Computed values

| compound | symmetry | case | method | result | experiment |
|---|---|---|---|---|---|
| Zr2PtS6 | P-3m1 | - | HSE06 hybrid DFT | theoretical minimum direct band gap 1.994 eV | - |
| monoclinic GaAl<sub>5</sub>NP<sub>3</sub>As<sub>2</sub> | Pm, No. 6 | - | SCAN0 | theoretical minimum direct band gap 1.772 eV | - |
| alpha-PbO2-type germanium oxide | - | (010) plane strained biaxially by -1% | r2SCANh | theoretical minimum direct band gap 3.980 eV | unstrained GeO2 (rutile, P42/mnm): band gap = 4.68 eV |
| orthorhombic ordered Ru<sub>2</sub>Si<sub>1.5</sub>Ge<sub>1.5</sub> | C222, No. 21 | - | MS1 | theoretical minimum direct band gap 0.400 eV | - |
| Rb2MnF6 | P63mc | spins alternating (0001) planes | r2SCANh | theoretical minimum direct band gap 4.990 eV; largest atomic spin magnetic moment 2.839 μB | - |
| tetragonal Cu<sub>2</sub>SrO<sub>2</sub> | I4<sub>1</sub>/amd, No. 141 | +2.25% axial strain in the [110] direction | HSE06 hybrid DFT | theoretical minimum direct band gap 3.168 eV; direction-averaged hole mass m<sub>h</sub> (harmonic mean) 0.855 m_0; energy difference ΔE with respect to the unstrained lattice 1.193 meV/atom; applied uniaxial stress (σ > 0 for tension) 1.319 GPa | unstrained Cu2SrO2 (I41/amd): band gap = 3.3 eV |
| tetragonal Sc<sub>2</sub>MgGeN<sub>4</sub> | I-42m, No. 121 | - | HSE06 hybrid DFT | theoretical minimum direct band gap 4.369 eV | - |
| trigonal PbSrH<sub>2</sub>O<sub>2</sub>ClBr | P3m1, No. 156 | -0.8% axial strain in the [11-20] direction | DFT (PBEsol) | theoretical minimum direct band gap 3.576 eV | - |
| hexagonal PtBaS<sub>3</sub> | P6<sub>3</sub>/mmc, No. 194 | - | evGW0@r2SCAN | theoretical minimum direct band gap 2.098 eV | - |
| monoclinic ordered HfMo<sub>0.5</sub>W<sub>0.5</sub>O<sub>5</sub> | Pm, No. 6 | (001) plane strained biaxially by +1%, remaining dimensions unchanged | DFT (PBEsol) | theoretical minimum direct band gap 1.179 eV | - |
| tetragonal Zr<sub>3</sub>Sr<sub>4</sub>O<sub>10</sub> | I4/mmm, No. 139 | [110] axis strained by +2%, remaining dimensions unchanged | r2SCAN meta-GGA | theoretical minimum direct band gap 3.952 eV | - |
| monoclinic C<sub>6</sub>H<sub>8</sub>N<sub>2</sub>O<sub>4</sub>S | P2<sub>1</sub>/m, No. 11 | - | DFT-LDA | theoretical minimum direct band gap 3.746 eV | - |
| AlSiO3 | P-31m | -1% uniaxial strain along [1-100] | HSE06 hybrid DFT | theoretical minimum direct band gap 7.228 eV; direction-averaged hole mass m<sub>h</sub> (harmonic mean) 0.791 m_0; energy difference ΔE with respect to the unstrained lattice 1.138 meV/atom; applied uniaxial stress (σ > 0 for tension) -3.417 GPa | - |
| triclinic C<sub>14</sub>H<sub>14</sub>N<sub>4</sub>O<sub>4</sub> | P-1, No. 2 | (001) plane strained biaxially by +3%, remaining dimensions unchanged | DD-r2SCANH | theoretical minimum direct band gap 5.059 eV | - |
| orthorhombic BiIn<sub>3</sub>O<sub>7</sub> | Cmcm, No. 63 | - | HSE06 hybrid DFT | theoretical minimum direct band gap 1.219 eV | - |
| In2B3N5 | I-4m2 | - | HSE06 hybrid DFT | theoretical minimum direct band gap 1.702 eV | - |